At the derived from r2SCAN and from AFQMC on cohesion (with the RPA's size correction) level, Ga₂AlN₃ [Imm2] shows a cohesive energy by AFQMC per volume of 0.4518 eV/Å³.
At the derived from the RPA on the spins' coupling (on r2SCAN+U's orbitals) level, BaCoSiO₄ [P6₃] (remark: too small to rank the orders) shows a lead of the best antiparallel order over parallel spins by the RPA of 1.5 meV per magnetic atom.
According to r2SCAN+rVV10, MgAl2Te2S2 [R-3m] has a bulk modulus of 32 GPa.
At the r²SCAN level, MgAu3Ga2 [P-3m1] shows an energy of formation of -0.23 eV/atom.
At the r²SCAN level, CaMn₂Ge₂ [I4/mmm] shows a density of 5.18 g/cm³, an energy above competing phases of -77 meV/atom, a cohesive energy of 3.78 eV/atom and a states at Fermi level of 0.24 per eV per atom.
According to r²SCAN, Fe4Al3 [P1] has a calculated band gap of 0.00 eV.
At the r²SCAN level, the (100) surface plane of Ca₂GaGeN [P2₁/m] shows a surface energy of 0.75 J/m2.
Experimentally, Rb7NbAs4 (Pmn21) has a volume of 36.18 Å³/atom (diffraction). At the r2SCAN+rVV10 level, Rb₇NbAs₄ [Pmn2₁] shows a volume of 35.4 Å³/atom.